DFT results

YBiSbO4Br (space group I4/mmm) by r2SCAN -> volume 16.8 A^3/atom
Ta3CN2 (space group Amm2, #38) by PBE -> volume 11.8 A^3/atom
cubic cesium cadmium bromide by PBEsol -> volume 33.0 A^3/atom [measured: volume = 30.28 Å³/atom (diffraction)]
In2Ga2Se3S (space group Fmm2) by MACE-MPA-0 (machine-learned potential) -> volume 26.9 A^3/atom
In2AlSb3 (space group I-4m2, #119) by r2SCAN -> volume 33.2 A^3/atom
FeCoPdNi (space group Pm) by PBEsol -> volume 11.8 A^3/atom
IrSbS (space group Pmn2_1, #31) by PET-MAD-S 1.6 (machine-learned potential) -> volume 19.5 A^3/atom [measured: IrSbS (Pca21): volume = 18.23 Å³/atom (diffraction)]
ZrSnGe4Si2O16 (space group Cm, #8) by r2SCAN -> volume 9.7 A^3/atom
SnSb2S2Te2 (space group R-3m, #166) by PET-OMAD-S (machine-learned potential) -> volume 26.1 A^3/atom
SiC2N4 (space group Pn-3m, #224) by WC -> volume 21.3 A^3/atom
ordered Sc0.8In0.2N (space group Immm, #71) by PBEsol -> volume 11.4 A^3/atom
Ru2Ni2Cu (space group C2/m, #12) by PET-OMat-S (machine-learned potential) -> volume 12.3 A^3/atom
LuAl2GaO6 (space group Cm, #8) by PBE -> volume 11.5 A^3/atom
ordered Al0.5Ga0.5P (space group P-4m2, #115) by GFN1-xTB (tight binding) -> volume 21.9 A^3/atom
Al2B2Sb3P (space group Fmm2, #42) by MACE-MPA-0 (machine-learned potential) -> volume 21.2 A^3/atom
Sc4AlN5 (space group I4/mmm) by SevenNet-0 (machine-learned potential) -> volume 10.9 A^3/atom